## ordered MgSi0.5Ge0.5N2 [Pc]
PBEsol results
theoretical E_gap: 3.41 eV

## ordered In0.5Ga0.5N [P3m1], ε_biax = +1.5% in the (0001) plane
HSE06@PBE results
theoretical E_gap: 1.25 eV
experimental value: In0.5Ga0.5N (alloy, wurtzite, P63mc): band gap 1.75 eV (film, 295 K, optical absorption)

## TaSbO5 [I4mm]
PBEsol results
theoretical E_gap: 2.00 eV

## Br2Cl2CuGa [Cm]
PBE+D3(BJ) results
theoretical E_gap: 0.64 eV

## Li4Cl3Br [C2/m]
GW (G0W0@PBE) results
theoretical E_gap: 8.09 eV

## RuCuAl2 [Cmmm], -1.5% biaxial strain in the (100) plane
optB88-vdW results
theoretical E_gap: 0.00 eV

## Ti3Co3GeSi2 [P-62m], -0.8% biaxial strain in the (0001) plane
PW91 results
theoretical E_gap: 0.00 eV

## ordered AgAl0.5Ga0.5Se2 [Ama2]
PBE results
theoretical E_gap: 0.00 eV

## Co2NI [P-4m2]
HSE06 results
theoretical E_gap: 0.00 eV

## CGeSi2 [R3m], uniaxially strained by +0.5% along [0001]
GFN1-xTB (tight binding) results
theoretical E_gap: 0.00 eV

## Mg3O2Te [P-3m1]
revTPSS results
theoretical E_gap: 0.00 eV

## ordered Zr0.5Hf0.5O2 [P4/mmm], 15 GPa
PBEsol results
theoretical E_gap: 3.41 eV

## europium zinc germanide (EuZn2Ge2) [I4/mmm], fixed EuNi2Ge2 cell
PBE results
theoretical E_gap: 0.00 eV

## ordered Sc0.5In0.5N [P4/mmm], 1.5 GPa
HSEsol results
theoretical E_gap: 1.41 eV

## K3LiO2 [Pn-3m], at 16 GPa
HSE06 results
theoretical E_gap: 3.78 eV

## cadmium tin oxide (CdSnO3) [R32]
PBEsol results
theoretical E_gap: 0.44 eV
experimental value: CdSnO3 (Pnma): band gap 3.0 eV (powder)